Computed values

| Crystal | Symmetry | System | Functional | Cell volume per atom [Å^3/atom] | measured |
|---|---|---|---|---|---|
| AlPOTe₂Se | P1 | - | PBEsol | 26.2 | - |
| TaVMoP₃ | Cm | - | PET-MAD-S 1.6 (machine-learned potential) | 14.5 | - |
| strontium orthogermanate | P2₁/m | under 4 GPa | PBEsol | 14.6 | - |
| CuSiAsS | R3m | - | r²SCAN | 19.0 | - |
| TiWSi₂C₄ | P3m1 | - | PET-OMAD-S (machine-learned potential) | 11.5 | - |
| 3R-tungsten disulphide | R3m | - | optB88-vdW | 18.5 | volume = 17.74 Å³/atom (diffraction) |
| Ti₃TaN | Pm-3m | - | rev-vdW-DF2 | 14.3 | - |
| defect chalcopyrite CdAl₂Te₄ | - | - | r²SCAN | 33.1 | - |